Calculated properties

trigonal RbLiCrO4 (space group P31c, #159); r2SCAN+rVV10; density: 3.10 g/cm³; energy above competing phases: -5 meV/atom; cohesive energy: 4.69 eV/atom
cubic LiMnNi2 (space group Fm-3m, #225); DFT (r2SCAN); density: 6.52 g/cm³; energy above competing phases: 91 meV/atom; cohesive energy: 3.61 eV/atom; states at Fermi level: 0.41 per eV per atom
monoclinic Rb4PdSn4 (space group C2/c, #15); DFT-PBE; density: 4.27 g/cm³; cohesive energy: 2.50 eV/atom
orthorhombic SrScF5 (space group Immm, #71); r2SCAN+rVV10; calculated band gap: 7.3 eV
triclinic Tl3CdSbO5 (space group P-1, #2); r2SCAN+rVV10; density: 8.66 g/cm³; cohesive energy: 3.71 eV/atom
Fe2GaO4 (space group Fd-3m); DFT (r2SCAN); volume: 10 Å³/atom
Ca2TiO2S2 (space group I4/mmm); DFT (r2SCAN); density: 3.32 g/cm³; energy above competing phases: 59 meV/atom; cohesive energy: 5.69 eV/atom
vaterite calcium carbonate (C2 model); r2SCAN0; net moment: 0.0 μB/atom
triclinic NaCuC2O4 (space group P-1, #2); hybrid DFT (HSE06); energy of formation: -1.2 eV/atom
LaMnRuO6 (space group P312); DFT (r2SCAN); largest atomic moment: 2.45 μB; magnetisation: 0.00 T; lead of parallel spins over the best other order: -76 meV per magnetic atom
trigonal Ga2SnSe3 (space group P3m1, #156); hybrid DFT (HSE06); calculated band gap: 1.5 eV
orthorhombic Cs2HfSe3 (space group Cmcm, #63); DFT-PBE; energy of formation: -1.4 eV/atom
rhombohedral LuSc2Hf6 (space group R3m, #160); DFT (r2SCAN); energy of formation: 0.0 eV/atom
cubic Rb2TlInBr6 (space group Fm-3m, #225); r2SCAN+rVV10; density: 4.29 g/cm³; cohesive energy: 2.92 eV/atom
rhombohedral BFO (space group R3c, #161); r2SCAN+U; largest altermagnetic splitting: 0.30 eV; mean altermagnetic splitting: 0.052 eV; lead of the best altermagnetic order over the best other: 58.6 meV per magnetic atom
orthorhombic RbGd2CuS4 (space group Cmcm, #63); r2SCAN+rVV10; volume: 24 Å³/atom; vs expt.: volume = 23.69 Å³/atom (153 K, diffraction)
orthorhombic Sr2BN2Cl (space group Pnma, #62); G0W0@r2SCAN, before the exciton; calculated band gap by G0W0, before the exciton: 4.72 eV
cubic BaVO3 (space group Pm-3m, #221); DFT (r2SCAN); energy of formation: -3.0 eV/atom
TaIr3 (space group P63/mmc); DFT (r2SCAN); energy of formation: -0.7 eV/atom
Tl2Cd2ICl5 (space group Imm2); hybrid DFT (HSE06); calculated least direct gap: 2.92 eV
cubic Li2MgIr (space group Fm-3m, #225); DFT-PBE; energy of formation: -0.1 eV/atom
YBiPo2Se (space group R3m); optB86b-vdW; energy of formation: -0.9 eV/atom
tetragonal FeAl (iron monoaluminide) (space group P4/mmm, #123), double counting: fixed, kelvin: 600; PBEsol+DMFT at 600 K with a fixed double counting; magnetic ions' share of the states at the poorer edge of the gap by DMFT, taken as 0 if there is no gap or a wide band sets it: 0.0 %
KHPOF5 (space group P21); hybrid DFT (HSE06); calculated band gap: 8.0 eV